First-principles data

## CaMgZnSi2 in I-4m2
MACE-MPA-0 (machine-learned potential) results
volume: 20 Å³/atom

## monoclinic Bi₃SbSe₂Te₄ in No. 6
evGW0@r2SCAN results
theoretical E_g^dir: 0.544 eV

## orthorhombic IrIn₂BiO₈ in No. 65, -1.6% (001) biaxial strain
HSE06 results
largest atomic spin magnetic moment: 1.216 Bohr magnetons

## trigonal SrNiPdSi in No. 164
PBEsol results
heat of formation: -0.6 eV per atom

## hexagonal LuSeH in No. 187
MACE-MPA-0+D3(BJ) (machine-learned potential) results
volume: 15 Å³/atom

## hexagonal TiC in No. 194
PET-MAD-S 1.6 (machine-learned potential) results
Θ_D (elastic): 862.4 K
measured: TiC (Fm-3m): Debye temperature = 940 K (from elastic constants, per gram-atom basis, average or preferred value)

## hexagonal MnCo₇ in No. 187
HSE06 results
remark: doubtful: it relaxed to a cell whose proportions differ from the given one's by over 8%
heat of formation: -0.1 eV per atom

## triclinic C₄H₄Cl₂ in No. 2, at a pressure of 6 GPa
PBEsol+D3 results
theoretical bandgap: 1.9 eV

## C2H8N6NiS2 in P21/c, at 1 GPa
r2SCAN+rVV10 results
cell parameter a: 9.213 Å
length of lattice vector b: 6.712 Å
c: 5.764 Å
ρ_calc: 2.246 g/cm^3
mean nearest-neighbour distance: 1.205 Å
shortest S–neighbor distance in the first coordination shell: 1.761 Å
measured: C2H8N6NiS2 (P21/c): a = 9.381, c = 6.057 Å (293 K, X-ray diffraction, on the paper's own axes)

## WMo2O8 in P-3m1
rev-vdW-DF2 results
volume: 16 Å³/atom

## tetragonal Pb₃CdS₄ in No. 139
vdW-DF-C09 results
remark: doubtful: it includes the strain energy of another functional's geometry
heat of formation: -0.8 eV per atom

## cubic Pb₃GeO in No. 221
HSE06 results
remark: doubtful: it includes the strain energy of another functional's geometry
heat of formation: -0.1 eV per atom

## monoclinic Na₂AuCoO₄ in No. 6, ε_biax = +2% in the (100) plane, all other strains zero
HSE06 results
largest atomic spin magnetic moment: 1.793 Bohr magnetons

## monoclinic ordered GeSe₀.₂₅Te₀.₇₅ in No. 6, -1.6% strain applied along the [100] axis
r2SCAN+rVV10 results
remark: doubtful: the cells may differ in a second way, such as a distortion that only some of them made, so their differences needn't come from the stated change
CBM effective mass: 0.15 m_e

## cubic MgBr₂ in No. 225
r2SCAN results
ρ_calc: 3.903 g/cm^3
mean nearest-neighbour distance: 2.941 Å
cell parameter a: 6.792 Å
average distance from the Br site to its 4 nearest neighbors: 2.941 Å
measured: MgBr2 (trigonal, P-3m1): density = 3.72 g/cm³

## CsSe3 in P-1, +2.4% uniaxial strain along [001]
PBEsol results
theoretical E_g^dir: 0.774 eV

## monoclinic Hg₄Mg₂SeTe₅ in No. 8
WC results
remark: doubtful: it includes the strain energy of another functional's geometry
heat of formation: -0.4 eV per atom

## rhombohedral CsTcBr₆ in No. 166, at the lattice parameters of CsTcCl₆
PBEsol+DMFT results
largest lasting magnetic moment of any d shell in the paramagnetic regime: 1.745 Bohr magnetons
max. instantaneous d moment: 2.375 Bohr magnetons
quasiparticle mass enhancement factor m*/m_b: 2.413

## SrTlO6Br in P312
optB88-vdW results
volume: 15 Å³/atom

## ferroelectric LiNbO₃ in No. 161, strained +2.25% in shear between [0001] and [11-20]
HSE06+BSE results
lowest direct exciton binding energy: 0.611 eV
refractive index at 589 nm including excitonic effects: 2.357
measured: unstrained LiNbO3 (R3c): refractive index = 2.286 (single crystal, n0)

## orthorhombic NiAgCu₆ in No. 25
EAM (force field) results
volume: 13 Å³/atom

## tetragonal BaRu₂SbP in No. 107
PET-OMAD-S (machine-learned potential) results
bulk modulus: 75 GPa

## NbMoS4, sheet, +4% biaxial strain in its plane
LDA results
mean density of states in a window of roughly ±0.2 eV centred on E_F: 0.450 states/eV per atom

## triclinic C₉H₅N in No. 2, -0.75% (001) biaxial strain
HSE06+D3(BJ) results
remark: doubtful
CBM effective mass: 1.26 m_e

## CO2 in Pa-3, at 0.5 GPa
rev-vdW-DF2 results
volume: 14 Å³/atom
measured: CO2 (Pa-3) at ambient pressure: volume = 14.82 Å³/atom (150 K, diffraction)

## rhombohedral Co₂Zn₂Ni₃ in No. 160
SevenNet-l3i5 (machine-learned potential) results
elastic stiffness coefficient c44: 28.43 GPa
Poisson's ratio ν_H in the Hill approximation: 0.360
polycrystalline longitudinal elastic wave velocity v_l: 4.941 km s⁻¹
polycrystalline shear wave velocity: 2.308 km s⁻¹
Θ_D (elastic): 340.9 K

## cubic Au₇Ge in No. 225
r2SCAN results
heat of formation: 0.1 eV per atom

## orthorhombic MnFe₃PtNi in No. 25, at a pressure of 2.5 GPa
r2SCAN results
magnetic moment per atom: 2.2 μB/atom

## tetragonal K₂CuAuBr₆ in No. 139, at the lattice parameters of K₂CuAuCl₆
r2SCAN results
reflectivity at 589 nm: 32.07 %
n at 589 nm: 1.035
Im(ñ) at 589 nm: 1.398
n at 193 nm: 2.035
Im(ñ) at 193 nm: 0.400

## tetragonal Ti₃W₂Rh in No. 139, ordered, space group I4/mmm, 67% unlike pairs
r2SCAN results
volume: 15 Å³/atom

## orthorhombic Nb₂Fe₇ in No. 69
PBEsol results
ρ_calc: 8.761 g/cm^3
mean nearest-neighbour distance: 2.365 Å
cell parameter a: 4.535 Å
length of lattice vector b: 8.250 Å
c: 11.69 Å
average distance from the Nb site to its 16 nearest neighbors: 2.817 Å

## orthorhombic TiNbW₂Al₁₂ in No. 47, +1.5% strain applied along the [100] axis
r2SCAN results
mean density of states in a window of roughly ±0.4 eV centred on E_F: 0.311 states/eV per atom
strain energy: 1.940 meV/atom
stress along the uniaxial loading direction (positive for tension): 2.648 GPa